At the DFT (PBEsol) level, trigonal intermetallic RuIr (P3m1) shows an atomic volume of 14 A^3/atom.
At the DFT (PBEsol) level, KLaZr2O6 (I-42m) (-1.2% biaxial strain in the (001) plane) shows a harmonic average of the effective mass of holes over crystal directions of 1.279 m₀, a strain energy of 3.898 meV per atom and a ⟨σ∥⟩ (tension positive) of -3.591 GPa.
According to RPBE, cubic lithium cadmium chloride Li₆CdCl₈ (Fm3̄m) has a lowest optical phonon frequency at Γ (imaginary shown as negative) of 74.31 cm^-1.
At the DFT (PBEsol) level, tetragonal niobium vanadium oxide NbVO₄ (I4₁md) (keeping the TiVO₄ lattice) shows a N(E) within ~0.4 eV of EF of 0.409 states/eV per atom, a spin polarisation near the Fermi level of 59.11 % and a max. atomic spin moment ms of 1.541 μB.
According to MACE-MPA-0 (machine-learned potential), rock-salt AgCl (Fm-3m) (+2.4% biaxial strain in the (111) plane) (remark: without LO-TO splitting) has a highest phonon wavenumber at q = 0 (without LO–TO splitting) of 86 cm^-1. In experiments on unstrained AgCl (Fm-3m), the highest zone-centre phonon is 105 cm⁻¹ (290 K, far-infrared reflection).
At the PET-OMat-S (machine-learned potential) level, PbSnO2S (P4/mmm) (at 3 GPa) shows an atomic volume of 17 A^3/atom.
According to PET-OMAD-S (machine-learned potential), a sheet of C has a lowest optical phonon frequency at Γ (imaginary shown as negative) of 873.9 cm^-1.
At the DFT (r2SCAN) level, hexagonal H6 La1 O6 Y1 (P6̄) (biaxial ε∥ = -1.2%, (0001) plane) shows a harmonic average of the effective mass of holes over crystal directions of 1.065 m₀, a strain energy of 1.206 meV per atom and a ⟨σ∥⟩ (tension positive) of -1.408 GPa.